Simulation summary

## orthorhombic FeMn3 [#47], (1 0 2)-oriented surface
r²SCAN results
surface energy γ: 1.87 J m⁻²

## cubic Cs3AsS4 [#217], (1 1 0)-oriented surface
r²SCAN results
surface energy γ: 0.18 J m⁻²

## orthorhombic TaB [#63]
GGA-PBEsol results
bulk modulus B0: 303 GPa
experimental value: bulk modulus 302 GPa (compression measurement)

## tetragonal Mn7GeN2 [#123]
r²SCAN with spin-orbit coupling in second variation results
orbital magnetic moment of the most magnetic atom (r2SCAN): 0.001 μB

## rhombohedral TaTiC2 [#166]
the RPA on the volume (on r²SCAN's orbitals) results
V_RPA: 10.58 Å³/atom

## tetragonal Al5FeHo [#123]
PBEsol+DMFT at 600 K with a fixed double counting results
remark: 4f levels left out; 4f moments left out
magnetic-ion character at the poorer band edge in DMFT, set to 0 if gapless or if a wide band determines the gap: 0.00 %
average long-lived magnetic moment of the Fe atoms from DMFT: 0.31 μB

## hexagonal Hf2CSb [#194]
optB86b-vdW results
heat of formation: -0.80 eV atom⁻¹

## tetragonal GaAg2BSe4 [#82], (1 0 1)-oriented surface
r²SCAN results
surface energy γ: 0.29 J m⁻²

## orthorhombic Fe5B6 [#65]
PBEsol+DMFT at 600 K with a fixed double counting results
magnetic-ion character at the poorer band edge in DMFT, set to 0 if gapless or if a wide band determines the gap: 0.00 %

## tetragonal ordered Hg0.75Cd0.25S [#121]
derived from AFQMC on cohesion (with the RPA's size correction) results
cohesive energy gain due to electron correlation: 1.20 eV atom⁻¹

## triclinic Cr2Cu5O10 [#2]
HSE results
calculated band gap Eg: 1.54 eV

## rhombohedral TiCr3Mg2S8 [#166], (02-21)-oriented surface
r²SCAN results
remark: may be polar
surface energy γ: 0.85 J m⁻²

## orthorhombic Au2O3 [#43]
r²SCAN results
mass density: 11.08 g cm⁻³
energy relative to competing phases: -46 meV atom⁻¹
atomisation energy per atom: 3.22 eV atom⁻¹
experimental value: density 11.33 g/cm³

## ScNiGa5 [P4/mmm], (100) surface, no spin
r²SCAN results
surface energy γ: 1.06 J m⁻²

## orthorhombic GaSI [#29]
derived from G₀W₀@r²SCAN results
calculated G0W0 direct quasiparticle gap: 3.80 eV

## ScMn2B2 [I4/mmm]
r²SCAN results
bulk modulus B0: 144 GPa

## cubic Ti4As3 [#220], (3 1 0)-oriented surface
GGA-PBEsol results
surface energy γ: 1.50 J m⁻²

## orthorhombic Cu4Na3S4 [#55]
r²SCAN results
G: 21 GPa
Young's modulus E: 54 GPa

## monoclinic Mg2GeSiN4 [#7]
HSE results
calculated band gap Eg: 4.93 eV

## Co2TaGa [Fm-3m]
the RPA on formation and cohesion (on r²SCAN's orbitals) results
remark: from ferromagnetic hcp Co
RPA energy of formation ΔEf: -0.302 eV atom⁻¹

## LaPd2GeSb [P4/nmm], (101) surface
r²SCAN results
surface energy γ: 1.06 J m⁻²

## hexagonal Ni20Zr6P13 [#174]
r²SCAN, quasi-harmonic to first order results
r²SCAN orientation-averaged coefficient of linear thermal expansion at room temperature: 10.9 ppm/°C
r²SCAN mean coefficient of linear thermal expansion (CLTE) between 300 and 1000 K: 11.8 ppm/°C
mode-averaged Grüneisen parameter at room temperature calculated with the r²SCAN functional: 2.19
r2SCAN thermal pressure coefficient at room temperature: 6.54 MPa/K

## chalcopyrite GaCuTe2, (1 1 0)-oriented surface
r²SCAN+rVV10 results
VBM depth below vacuum: 4.88 eV

## monoclinic MnCeK2O4 [#10]
r²SCAN+U results
net magnetic moment μ: 0.00 μB/atom

## cubic InVTi2 [#225], (2 1 0)-oriented surface
r²SCAN results
vacuum work function: 3.97 eV

## SrCa3Mg4Si8O24 [P2]
HSE results
calculated band gap with SOC: 6.96 eV

## rhombohedral InNaSe2 [#166], (10-11)-oriented surface
r²SCAN results
surface energy γ: 0.40 J m⁻²

## cubic KB6 [#221]
r²SCAN results
G: 113 GPa
Young's modulus E: 266 GPa

## cubic TiCd2O4 [#227]
r²SCAN results
mass density: 6.15 g cm⁻³
energy relative to competing phases: 49 meV atom⁻¹
atomisation energy per atom: 4.73 eV atom⁻¹

## hexagonal SnZnLa [#194]
r²SCAN results
V/N: 26.3 Å³/atom

## monoclinic CsHSeO4 [#14], (1 0 0)-oriented surface
r²SCAN results
VBM depth below vacuum: 7.66 eV

## tetragonal GeO2
DD-r²SCANH with spin-orbit coupling results
Eg^dir − Eg (DD-r2SCANH): 0.00 eV